Calculated properties

At the r²SCAN level, AlInO5Zn2 (P63/mmc) shows a static dielectric constant of 9.
At the PBEsol level, ordered In0.5Al0.5P (P-4m2) shows a static dielectric constant of 12.
At the PBEsol level, α-lithium antimonide shows a static dielectric constant of 12.
At the PBEsol level, tetragonal perovskite potassium niobate (-2.25% [110] uniaxial strain, lateral dimensions fixed) shows a static dielectric constant of 556. Experimentally, unstrained KNbO3 (perovskite, Amm2) has a static permittivity of 700 (298 K).
According to PBE, fluorite cadmium fluoride has a static dielectric constant of 9. In experiments on CdF2 (Fm-3m), the static permittivity is 8.3 (fluorite).
At the PBE level, Al2PAs (P3m1) (+1.2% biaxial strain in the (0001) plane) shows a static dielectric constant of 11.
According to PBEsol, KH2PO3S (Cm) (+3% biaxial strain in the (100) plane, other dimensions held) has a static dielectric constant of 7.
According to PBE, lithium iodide (Fm-3m) (3 GPa) (remark: doubtful) has a static dielectric constant of 11. Experimentally, LiI (Fm-3m) at ambient pressure has a static permittivity of 16.85.
At the PBEsol level, tetragonal barium titanate (under biaxial strain of -0.75% in the (001) plane) (remark: doubtful) shows a static dielectric constant of 367. When unstrained BaTiO3 (P4mm) is measured, the static permittivity is 1700 (poled ceramic).
According to PBE, hexagonal lithium iodate ((0001) plane strained biaxially by +2%, remaining dimensions unchanged) has a static dielectric constant of 8. Measurements on unstrained LiIO3 (P63) find a static permittivity of 6.6 (for longitudinal-wave transducer element).
At the LDA level, CMg3Te (Pm-3m) (remark: doubtful) shows a static dielectric constant of 29.
At the PBE level, wurtzite aluminum nitride (P63mc) (under biaxial strain of +0.75% in the (0001) plane) shows a static dielectric constant of 9. Experiment gives unstrained AlN (hexagonal, P63mc) a static permittivity of 8.5.
According to PBEsol, CsCl (Fm-3m) (on the lattice of RbCl) has a static dielectric constant of 5. Experimentally, unstrained CsCl (Pm-3m) has a static permittivity of 7.2.
At the PBEsol level, InN2Y (R-3m) (1.5 GPa) shows a static dielectric constant of 35.
At the PBEsol level, In3AlGa2P6 (P31m) (+1% biaxial strain in the (0001) plane) (remark: doubtful) shows a static dielectric constant of 13.
At the PBEsol level, Mg2O3Zn (P-3m1) (under biaxial strain of +1% in the (0001) plane) shows a static dielectric constant of 15.